Calculated properties

| crystal | symmetry | system | theory | remark | result | expt. |
|---|---|---|---|---|---|---|
| (101̄0)-oriented Pb₄Cd₂Se₅Te surface | P3̄m1, No. 164 | 7.4 Å slab | r²SCAN | - | IP 4.94 eV | - |
| CdZnSn₂As₄ | I4̄, No. 82 | V_Zn×, 40-site supercell, all Δμ = 0 relative to the elemental phases | r²SCAN | doubtful | defect formation energy 2.37 eV | - |
| O1-nickel dioxide | P3̄m1, No. 164 | - | DD-r²SCANH | - | calculated largest energy gap near the Fermi level 2.257 eV; calculated HOMO-LUMO energy gap ΔE_HL 2.257 eV | - |
| Ba2OsH6 | Fm-3m | neutral Os vacancy, 36-atom cell | r²SCAN | - | total spin moment m_s of the cell 2 μB; largest on-site spin moment 0.612 μB | - |
| CaCu₂P₂ | I4/mmm, No. 139 | Cl_P, on 1 of 18 sublattice sites | BEEF-vdW | doubtful: it includes the strain energy of another functional's geometry | substitutional energy -0.31 eV | - |
| Pb₅SnS₅Se | Pm, No. 6 | V_Pb× (site 5 of 5), 24-site supercell, all Δμ = 0 relative to the elemental phases | r²SCAN+rVV10 | - | defect formation energy 2.24 eV | - |
| Ca₃CrN₃ | Cmcm, No. 63 | - | r²SCAN | - | lattice parameter a 8.428 Å; b lattice parameter 10.21 Å; c 5.019 Å; calculated density 3.294 g/cm³; average nearest-neighbour interatomic distance 2.040 Å; shortest interatomic distance d_min 1.755 Å | a = 8.503, b = 10.284, c = 5.032 Å (diffraction, on the paper's own axes) |
| InGa2Al4N7 | R3m | neutral Al vacancy (site 4 of 4), 42-atom cell, from the pure elements | HSE | doubtful: it includes the strain energy of another functional's geometry | defect formation energy 9.73 eV | - |
| Ba₂AuN | R3m, No. 160 | - | SevenNet-l3i5 (machine-learned potential) | - | wavenumber of the lowest-lying optical phonon at the Brillouin zone centre (negative if imaginary) 53.10 cm^-1 | - |
| (110)-oriented AgCuSn surface | F4̄3m, No. 216 | 6.4 Å slab | HSE | - | calculated energy gap 0.00 eV | - |
| Na₆CdGe₂ | C2/m, No. 12 | - | r²SCAN | - | volume 26.1 Å^3/atom | - |
| CaNi₄Ga₈ | C2/m, No. 12 | Pt_Ni, on 1 of 8 sublattice sites | DFT-LDA | doubtful: it includes the strain energy of another functional's geometry | substitutional energy -0.40 eV | - |
| (010)-oriented In₃Al₂P₄As surface | Imm2, No. 44 | 8.1 Å slab | HSE12 | - | IP 5.78 eV | - |
| (112̄0)-oriented RbMnVBr₆ surface | P312, No. 149 | 10.0 Å slab | HSE | - | magnetic moment per atom 0.78 Bohr magnetons per atom | - |
| AuBi | Fm3̄m, No. 225 | - | r²SCAN | - | lattice parameter a 5.885 Å; calculated density 13.23 g/cm³; average nearest-neighbour interatomic distance 2.943 Å; shortest interatomic distance d_min 2.943 Å | - |
| Co₃TlInO₈ | Cm, No. 8 | - | HSE12 | - | largest on-site spin moment 0.566 μB | - |
| (110)-oriented Ti₅S₄ surface | I4/m, No. 87 | 19.7 Å slab | HSE | - | calculated energy gap 0.00 eV | - |
| Hf2WTiO8 | Pm | Cl substituting for O (site 6 of 8), 1 in 16 | GGA-PBEsol | doubtful | DOS near E_F (about ±0.4 eV) 0.261 states/eV per atom; spin polarization near E_F 55.86 %; total spin moment m_s of the cell 4.966 μB | - |
| (101)-oriented Ta₅Rh₄Pd surface | P4/mmm, No. 123 | 5.6 Å slab | GGA-PBEsol | - | calculated energy gap 0.00 eV | - |
| BaSrIrAl | Cm, No. 8 | - | GGA-PBEsol | - | elastic Debye temperature θ_D 122.1 K | - |
| (001)-oriented Ti₂MoC₃ surface | Pnma, No. 62 | 9.1 Å slab | HSEsol | - | DOS near E_F (about ±0.2 eV) 0.312 states/eV per atom | - |
| Sb₄O₅Br₂ | P2₁/c, No. 14 | V_Br×, 44-atom simulation cell | DD-PBE0 | doubtful | calculated largest energy gap near the Fermi level 1.985 eV | undoped Sb4O5Br2 (P21/c): band gap 3.4 eV (powder, UV-vis absorption edge) |
| Ag₃Cu₂Al₅ | Cm, No. 8 | Ga_Al (next to 1 Ag, 6 Al and 5 Cu), on 1 of 15 sublattice sites | DFT-LDA | - | DOS near E_F (about ±0.4 eV) 0.268 states/eV per atom | - |
| Mg2Zn3S4Te | R3m | - | MACE-MPA-0+D3(BJ) (machine-learned potential) | - | elastic constant C11 78.99 GPa; elastic constant C12 50.73 GPa; elastic constant C13 39.59 GPa; elastic constant C33 112.7 GPa; elastic constant C44 -63.04 GPa | - |